Simulation summary

1. ordered GaAs0.2Sb0.8 in Imm2: PBE cell length a 4.345 Å, lattice parameter b 21.66 Å, unit-cell parameter c 6.100 Å, calculated density 5.269 g/cm³, mean nearest-neighbour distance 2.616 Å, minimum distance from Sb to its nearest neighbors 2.672 Å
2. SnCO4 in P4/nbm: PBE cell length a 5.099 Å, unit-cell parameter c 4.025 Å, calculated density 6.178 g/cm³, mean nearest-neighbour distance 1.556 Å
3. B2 ZrRu in Pm-3m, at 8 GPa: PBEsol cell length a 3.192 Å, calculated density 9.813 g/cm³, mean nearest-neighbour distance 2.765 Å, minimum distance from Ru to its nearest neighbors 2.765 Å, longest Ru bond length in the first coordination shell 2.765 Å, relative change in volume ΔV/V0 -3.645 %; vs measured: ZrRu (Pm-3m) at ambient pressure: a = 3.25 Å (diffraction)
4. W2MoO9 in P-3m1, +3% biaxial strain in the (0001) plane: PBE cell length a 5.578 Å, unit-cell parameter c 6.407 Å, calculated density 5.844 g/cm³, mean nearest-neighbour distance 1.931 Å, minimum distance from W to its nearest neighbors 1.934 Å, longest W bond length in the first coordination shell 1.934 Å
5. MnCoNi2 in Pmm2, -1.5% biaxial strain in the (001) plane: PBEsol cell length a 3.426 Å, lattice parameter b 3.443 Å, unit-cell parameter c 10.59 Å, calculated density 9.224 g/cm³, mean nearest-neighbour distance 2.429 Å, minimum distance from Ni to its nearest neighbors 2.429 Å
6. Ga5N2P2As in R3m, -2% uniaxial strain along [0001]: PBE cell length a 3.686 Å, unit-cell parameter c 44.52 Å, calculated density 4.882 g/cm³, mean nearest-neighbour distance 2.144 Å, minimum distance from Ga to its nearest neighbors 1.939 Å, longest Ga bond length in the first coordination shell 2.431 Å
7. rock-salt LaSe, at 6 GPa: PBE cell length a 5.957 Å, calculated density 6.846 g/cm³, mean nearest-neighbour distance 2.978 Å, minimum distance from La to its nearest neighbors 2.978 Å, longest La bond length in the first coordination shell 2.978 Å, relative change in volume ΔV/V0 -7.064 %; vs measured: LaSe (NaCl type, Fm-3m) at ambient pressure: a = 6.066 Å
8. ordered W0.5Mo0.5PBr in P-6m2, at 0.5 GPa: rev-vdW-DF2 cell length a 3.220 Å, unit-cell parameter c 12.38 Å, calculated density 7.495 g/cm³, mean nearest-neighbour distance 2.550 Å, minimum distance from Mo to its nearest neighbors 2.642 Å, longest Mo bond length in the first coordination shell 2.642 Å